Computed values

formula, space group, system, theory, result, experiment
CS2, "P4_2/mnm, tetragonal", pressure: 4 GPa, HSE06+D3, lattice parameter a 4.766 Å; unit cell dimension c 5.509 Å; D_calc 2.020 g/cc; average nearest-neighbor distance 1.535 Å; mean radius of the first coordination shell around the sulfur site 1.535 Å, CS2 (Cmce) at ambient pressure: density = 1.554 g/cm³
GaLuB2O6, "R-3, rhombohedral", -, DFT-r2SCAN, lattice parameter a 4.739 Å; unit cell dimension c 15.29 Å; D_calc 6.069 g/cc; average nearest-neighbor distance 1.527 Å; shortest O–X distance (X in the first shell) 1.379 Å; distance from O to its farthest first-shell neighbor 1.379 Å, -
AlWO4, "C2/m, monoclinic", -, DFT-r2SCAN, lattice parameter a 9.123 Å; unit-cell parameter b 5.730 Å; unit cell dimension c 4.565 Å; D_calc 7.655 g/cc; average nearest-neighbor distance 1.897 Å; conventional unit-cell parameter β 92.31 deg, "a = 9.069, b = 5.705, c = 4.541 Å (X-ray diffraction, on the paper's own axes), density = 7.69 g/cm³ (single crystal)"
Cd8Mg2S6TeSe3, "Pm, monoclinic", pressure: 6 GPa, DFT-r2SCAN, lattice parameter a 7.112 Å; unit-cell parameter b 4.123 Å; unit cell dimension c 16.91 Å; D_calc 5.085 g/cc; average nearest-neighbor distance 2.487 Å; shortest Se–X distance (X in the first shell) 2.463 Å, -
Ga2Ru3B2, "Cmmm, orthorhombic", "ε_[001] = +3.6%, uniaxial", DFT-r2SCAN, lattice parameter a 3.012 Å; unit-cell parameter b 17.54 Å; unit cell dimension c 3.020 Å; D_calc 9.664 g/cc; average nearest-neighbor distance 2.238 Å; shortest Ru–X distance (X in the first shell) 2.276 Å, -
rhombohedral NbKO3, -, -, DFT-PBEsol, lattice parameter a 5.657 Å; unit cell dimension c 6.945 Å; D_calc 4.659 g/cc; average nearest-neighbor distance 2.072 Å; shortest O–X distance (X in the first shell) 1.902 Å; distance from O to its farthest first-shell neighbor 2.111 Å, NbKO3 (perovskite type): density = 4.62 g/cm³ (X-ray cell volume)
MnV3Zn2O8, "R-3m, rhombohedral", (0001) in-plane biaxial strain of +1.5%, DFT-PBEsol, lattice parameter a 5.909 Å; unit cell dimension c 14.69 Å; D_calc 5.231 g/cc; average nearest-neighbor distance 1.982 Å; shortest V–X distance (X in the first shell) 2.002 Å; distance from V to its farthest first-shell neighbor 2.025 Å, -
Pd3Si4, "C2/m, monoclinic", (001) in-plane biaxial strain of +2%, DFT-r2SCAN, lattice parameter a 12.19 Å; unit-cell parameter b 3.744 Å; unit cell dimension c 4.953 Å; D_calc 6.371 g/cc; average nearest-neighbor distance 2.436 Å; shortest Si–X distance (X in the first shell) 2.348 Å, -
beta-TaLi3O4, -, -, DFT-HSE06, lattice parameter a 8.494 Å; unit-cell parameter b 8.506 Å; unit cell dimension c 9.274 Å; D_calc 5.919 g/cc; average nearest-neighbor distance 1.975 Å; conventional unit-cell parameter β 117.1 deg, "a = 8.508, b = 8.516, c = 9.338 Å (diffraction, on the paper's own axes)"
Ga2Al3P5, Cm, -0.75% uniaxial strain along [100], DFT-r2SCAN, lattice parameter a 12.72 Å; unit-cell parameter b 3.870 Å; unit cell dimension c 9.455 Å; D_calc 3.070 g/cc; average nearest-neighbor distance 2.356 Å; shortest Al–X distance (X in the first shell) 2.356 Å, -
Zn4CdMg2O7, "R3m, rhombohedral", -, DFT-r2SCAN, lattice parameter a 3.261 Å; unit cell dimension c 56.68 Å; D_calc 5.101 g/cc; average nearest-neighbor distance 1.979 Å, -
In3GaS4Te2, Cm, at 1.5 GPa, DFT-r2SCAN, lattice parameter a 13.36 Å; unit-cell parameter b 3.974 Å; unit cell dimension c 11.56 Å; D_calc 4.740 g/cc; average nearest-neighbor distance 2.457 Å; shortest Te–X distance (X in the first shell) 2.620 Å, -
BiYSr2O2Te3, "Cm, monoclinic", -, DFT-HSE06, lattice parameter a 14.32 Å; unit-cell parameter b 4.280 Å; unit cell dimension c 9.654 Å; D_calc 5.851 g/cc; average nearest-neighbor distance 2.493 Å; conventional unit-cell parameter β 121.6 deg, -
C18H12F4, "P-1, triclinic", "ε_[010] = +1%, uniaxial", HSE06+D3, lattice parameter a 6.671 Å; unit-cell parameter b 7.370 Å; unit cell dimension c 7.523 Å; D_calc 1.461 g/cc; average nearest-neighbor distance 1.165 Å; shortest C–X distance (X in the first shell) 1.079 Å, "C18H12F4 (P-1): a = 6.752, b = 7.414, c = 7.515 Å (single crystal, 183 K, single-crystal X-ray diffraction, on the paper's own axes)"
ordered W0.75Mo0.25Mn2, "P3m1, trigonal", -, DFT-r2SCAN, lattice parameter a 4.677 Å; unit cell dimension c 7.693 Å; D_calc 12.38 g/cc; average nearest-neighbor distance 2.439 Å, -
In3Ir4Fe, "P4/mmm, tetragonal", (001) in-plane biaxial strain of -1.2%, DFT-PBEsol, lattice parameter a 4.168 Å; unit cell dimension c 7.194 Å; D_calc 15.54 g/cc; average nearest-neighbor distance 2.724 Å; shortest Ir–X distance (X in the first shell) 2.695 Å; distance from Ir to its farthest first-shell neighbor 2.947 Å, -
TiHfSr2O6, "P4/mmm, tetragonal", pressure: 7.5 GPa, DFT-HSE06, lattice parameter a 3.969 Å; unit cell dimension c 7.870 Å; D_calc 6.665 g/cc; average nearest-neighbor distance 2.106 Å; shortest Sr–X distance (X in the first shell) 2.733 Å; distance from Sr to its farthest first-shell neighbor 2.857 Å, -
Al3BN3P, Cm, -, DFT-r2SCAN, lattice parameter a 11.59 Å; unit-cell parameter b 3.158 Å; unit cell dimension c 5.531 Å; D_calc 3.038 g/cc; average nearest-neighbor distance 1.800 Å; conventional unit-cell parameter β 117.1 deg, -
ScSe3, "Cmcm, orthorhombic", "ε_[010] = +1.2%, uniaxial", r2SCAN+D3(BJ), lattice parameter a 3.783 Å; unit-cell parameter b 23.67 Å; unit cell dimension c 3.783 Å; D_calc 5.527 g/cc; average nearest-neighbor distance 2.736 Å; shortest Sc–X distance (X in the first shell) 2.797 Å, -
NpCl3, P63/m, -, DFT-PBEsol, lattice parameter a 7.291 Å; unit cell dimension c 4.212 Å; D_calc 5.881 g/cc; average nearest-neighbor distance 2.856 Å, "a = 7.405, c = 4.27 Å (hexagonal), density = 5.58 g/cm³ (given as specific gravity)"
AgCu3Zr2Si4, "C222, orthorhombic", -, DFT-r2SCAN, lattice parameter a 5.356 Å; unit-cell parameter b 10.41 Å; unit cell dimension c 5.361 Å; D_calc 6.593 g/cc; average nearest-neighbor distance 2.440 Å, -
C6H6IP, P21/m, -, HSE06+D3, lattice parameter a 7.114 Å; unit-cell parameter b 7.023 Å; unit cell dimension c 7.876 Å; D_calc 1.997 g/cc; average nearest-neighbor distance 1.247 Å; conventional unit-cell parameter β 94.22 deg, -
NiV2TiSi2, "R-3m, rhombohedral", (0001) in-plane biaxial strain of -1.5%, DFT-r2SCAN, lattice parameter a 3.669 Å; unit cell dimension c 23.59 Å; D_calc 4.792 g/cc; average nearest-neighbor distance 2.416 Å; shortest Ti–X distance (X in the first shell) 2.617 Å; distance from Ti to its farthest first-shell neighbor 2.888 Å, -
GaCo6MgC2, "Fm-3m, cubic", ISPIN = 1, DFT-PBEsol, lattice parameter a 7.409 Å; D_calc 7.703 g/cc; average nearest-neighbor distance 2.006 Å, -